Computed values

Formula & Space group & System & measured & Theory & Calculated bandgap energy [eV] \\
\hline
orthorhombic Bi₄Te₃S₃ & Pmn2₁ & - & Bi2Te1.5S1.5 (alloy, R-3m): band gap = 0.2 eV (ARPES at 10-80 K) & DSH & 1.20 \\
orthorhombic Cd₂CaSr & Amm2 & constrained to the SrCaAg₂ lattice & - & HSE & 0.00 \\
orthorhombic GeSi₅ & Imm2 & [010] axis strained uniaxially by -1.5% & - & SOGGA11-X & 2.56 \\
rhombohedral ZnSiN₂ & R-3m & - & - & PBEsol+D3(BJ) & 2.24 \\
orthorhombic N₂O & Pnma & - & - & HISS & 8.37 \\
orthorhombic Al₉Nb₂Ti & Fmmm & P = 7.5 GPa & - & optPBE-vdW & 0.00 \\
ZrHfAg & P4/nmm & - & - & HISS+SOC & 0.00 \\
monoclinic Ge₂BiInTe₅ & Cm & - & - & HSE & 0.58 \\
Cd4STe3 & Amm2 & - & - & HISS+SOC & 1.14 \\
cubic Ge₃N₄ & I-43d & - & - & DD-RSH-CAM & 4.02 \\
orthorhombic Al₂Ag₃Ca & Cmmm & - & - & HSEsol+SOC & 0.00 \\
trigonal Ga₂Mg₂Se₃Te₂ & P-3m1 & - & - & HSE06+D3(BJ) & 1.80 \\
Al6P3AsSb2 & P3m1 & -0.5% uniaxial strain along [0001] & - & LC-ωPBE & 5.24 \\
TiGaN2 & R3m & - & - & GGA-PBEsol & 0.00 \\
CsAuCdTe2 & Cmme & - & - & HSE & 2.56 \\
tetragonal VTaCu₆Se₈ & P-4m2 & - & - & HSE & 1.91 \\